- orthorhombic IrBaCs2 (041) surface (Cmcm): r²SCAN+rVV10 WF 2.12 eV
- tetragonal Ga16Co3Y4 (P4/mmm): r²SCAN, at 300 K with vibrations r2SCAN volume at 300 K including vibrational effects 17.34 Å³/atom
- HgZnSn2P4 (I-42m), temperature: 300: r²SCAN+rVV10 lattice thermal conductivity along the most conductive direction at 300 K (BTE, r2SCAN) 9.75 W/mK, Tr(κL)/3 of the isotopically pure material at 300 K (BTE, r2SCAN functional) 9.66 W/mK, 4ph scattering rate Γ_4ph normalised by the total rate for heat-carrying modes at 300 K (BTE with r2SCAN force constants) 21.8 %, phonon MFP at 50% of cumulative κL at 300 K from the Boltzmann transport equation with r2SCAN 72.6 nm, κ_lat along the a axis at 300 K from the phonon Boltzmann equation in r2SCAN 9.75 W/mK, lattice thermal cond. κ_latt ∥ b (T = 300 K, r2SCAN, Boltzmann eq.) 9.75 W/mK
- orthorhombic Ga2NiCu5S8 (Imm2): r2SCAN heat of formation -0.38 eV atom⁻¹
- rhombohedral Ru2Ni2La2PbSrO12 (R3), temperature: 300: HSE06 four-phonon scattering fraction for heat-carrying phonons at 300 K (BTE, HSE06) 23.8 %, thermal-conductivity-weighted median phonon mean free path at 300 K from HSE06 BTE calculations 1.3 nm
- rhombohedral trifluorosulfonium tetrafluoroborate (R3): HSE06+D3 mean atomic volume 18.4 Å³/atom [observed: (SF3)(BF4) (Pnma): volume = 13.77 Å³/atom (diffraction)]
- orthorhombic AuTlS (Pmma): r2SCAN mean atomic volume 27.0 Å³/atom
- tetragonal Mo2ZnK2O8 (P-4): HSE06 computed band-gap energy 5.43 eV
- rhombohedral ZnMg2N2 (R-3m): r2SCAN mean atomic volume 13.7 Å³/atom
- NbVB2C (R3m): PBEsol bulk modulus K 302 GPa
- tetragonal ordered Hg0.5Cd0.5S (P-4m2): HSE06 computed Eg (direct) 1.23 eV
- InGaAl5Sb6As (P1): r2SCAN modulus of rigidity (G) 33 GPa, Young modulus 82 GPa